First-principles data

| Compound | Space group | System | Theory | Remark | Calculated least direct gap [eV] | measured |
|---|---|---|---|---|---|---|
| spinel Fe2MnO4 | - | - | B3LYP | - | 1.59 | - |
| manganese tantalum oxide Mn3Ta2O8 | I41/a, no. 88 | - | revPBE+D3 | D3 may have made this false | 1.69 | - |
| rubidium lead bromide RbPb2Br5 | I4/mcm, no. 140 | - | HSE06 hybrid DFT | - | 4.18 | optical gap = 3.51 eV (tetragonal layered, powder, optical absorption spectroscopy) |
| orthorhombic SiSe2 | - | on the r2SCAN+rVV10 structure | QSGW with the vertex | - | 3.84 | - |